sodium aluminum gallium sulfide Na2AlGaS4 (space group I-42m) by SevenNet-l3i5+D3(BJ) (machine-learned potential) → atomic volume 19.1 Å^3/atom
Sb1 Si1 Ta1 (space group P4/nmm) by MACE-MPA-0 (machine-learned potential) → atomic volume 18.3 Å^3/atom
tetragonal manganese mononitride, uniaxial [110] strain of +1.5% by r2SCAN meta-GGA → atomic volume 9.2 Å^3/atom
HgLaScCd intermetallic (space group F-43m) by DFT-LDA → atomic volume 24.3 Å^3/atom
Ca1 Cu2 Ge1 Te4 (space group I-42m), -1.6% (100) biaxial strain by HSE03 → atomic volume 30.4 Å^3/atom
AuAg4 intermetallic (space group Immm) by SCAN+rVV10 → atomic volume 16.8 Å^3/atom
Pt3Ni2Au intermetallic (space group P4/mmm), at 5 GPa by SevenNet-0 (machine-learned potential) → atomic volume 14.3 Å^3/atom
C2 K1 S2 (space group I4/mmm) by PET-MAD-S 1.6 (machine-learned potential) → atomic volume 23.9 Å^3/atom
Br1 Cl3 F4 K1 Rb3 (space group Amm2) by r2SCAN meta-GGA → atomic volume 24.6 Å^3/atom
cubic BaSnO3 (space group Pm-3m) by DFT (PBEsol) → atomic volume 14.0 Å^3/atom [observed: volume = 13.87 Å³/atom (diffraction)]
N1 Nb1 O1 (space group I41md) by r2SCAN+rVV10 → atomic volume 13.1 Å^3/atom [observed: N1 Nb1 O1 (P21/c): volume = 10.65 Å³/atom (diffraction)]
C1 Hf2 N3 Nb2 (space group Cmmm) by r2SCAN meta-GGA → atomic volume 11.4 Å^3/atom
AgCu2PS4 (space group I-42m) by DFT (PBEsol) → atomic volume 17.9 Å^3/atom
HfTiGe2O8 (space group I-4), at 4 GPa by r2SCAN meta-GGA → atomic volume 9.7 Å^3/atom
niobium platinum germanide NbPtGe (space group P63mc) by SOGGA → atomic volume 15.7 Å^3/atom
Al1 Cd1 Ga1 S1 Se3 (space group P1), +2% (001) biaxial strain by r2SCAN meta-GGA → atomic volume 25.7 Å^3/atom
As1 La2 Sb1 (space group R-3m) by HISS → atomic volume 32.2 Å^3/atom
Ba2 Cr1 Nb1 O2 S4 (space group I4/mmm) by HSE06 hybrid DFT (remark: not the ground state) → atomic volume 19.3 Å^3/atom
Br1 C3 N1 (space group P21/m), at 3 GPa by PBEsol+D3 → atomic volume 14.5 Å^3/atom
TiAu2 intermetallic (space group P4/nmm) by OFR2 → atomic volume 16.8 Å^3/atom [observed: TiAu2 (I4/mmm): volume = 16.74 Å³/atom (diffraction)]
pyrite-type MgSe2 (space group Pa-3) by r2SCAN meta-GGA → atomic volume 22.5 Å^3/atom
potassium magnesium antimonide KMg4Sb3 (space group R-3m) by DFT (PBEsol) → atomic volume 29.9 Å^3/atom
Pd2AgZn intermetallic (space group Fm-3m) by DFT (PBEsol) → atomic volume 14.7 Å^3/atom
Hg3 S2 Te2 Zn1 (space group Pmm2) by PET-MAD-S 1.6 (machine-learned potential) → atomic volume 28.7 Å^3/atom
VIrCo intermetallic (space group P63/mmc), +0.75% (0001) biaxial strain by r2SCAN meta-GGA → atomic volume 12.4 Å^3/atom
Pb2CrO4 (space group I4/mmm) by HISS → atomic volume 13.1 Å^3/atom
Zn4Ag3 intermetallic (space group I4/mmm) by r2SCAN meta-GGA → atomic volume 15.4 Å^3/atom
barium strontium calcium fluoride Ba3SrCa2F6 (space group C2/m) by r2SCAN+SOC → atomic volume 27.0 Å^3/atom
AuPt2Zn (space group I-4m2) by r2SCAN meta-GGA → atomic volume 15.4 Å^3/atom
LaNiZnGa2 intermetallic (space group I-4m2) by DFT (PBEsol) → atomic volume 18.0 Å^3/atom
silver aluminium sulfide (space group Pna21), at 6 GPa by DFT-LDA → atomic volume 18.9 Å^3/atom [observed: AgAlS2 (P3m1) at ambient pressure: volume = 18.14 Å³/atom (diffraction)]
calcium germanide CaGe (space group Cmcm) by DFT (PBEsol) → atomic volume 24.0 Å^3/atom